{"formula": "AgCaAs", "sg": "P63/mmc, no. 194", "case": "+2% uniaxial deformation along [11-20]", "xc": "SevenNet-l3i5 (machine-learned potential)", "volume [Å³/atom]": 23.0, "experiment": "unstrained AgCaAs (P-62m): volume = 21.32 Å³/atom (diffraction)"}
{"formula": "ordered SrHf0.5Ti0.5O3", "sg": "C2/m, no. 12", "xc": "optB88-vdW", "volume [Å³/atom]": 13.0}
{"formula": "tetragonal Ruddlesden-Popper Hf2Sr3O7", "case": "P = 1.5 GPa", "xc": "DFT-r2SCAN", "volume [Å³/atom]": 14.5}
{"formula": "BiMn2SrO6", "sg": "I4mm, no. 107", "xc": "DFT-r2SCAN", "volume [Å³/atom]": 11.6}
{"formula": "Ga2InSc3N6", "sg": "P3m1, no. 156", "case": "biaxially strained by -3.6% in the (0001) plane", "xc": "r²SCAN+rVV10+SOC", "volume [Å³/atom]": 10.2}
{"formula": "thiospinel Co2NiS4", "xc": "PET-OMat-S (machine-learned potential)", "volume [Å³/atom]": 14.5}
{"formula": "Li4CTe6O", "sg": "P-62m, no. 189", "xc": "DFT-PBE", "volume [Å³/atom]": 23.6}
{"formula": "Rh5FeSc2B2", "sg": "P4/mbm, no. 127", "xc": "DFT-PBE", "volume [Å³/atom]": 13.3, "experiment": "volume = 13.13 Å³/atom (diffraction)"}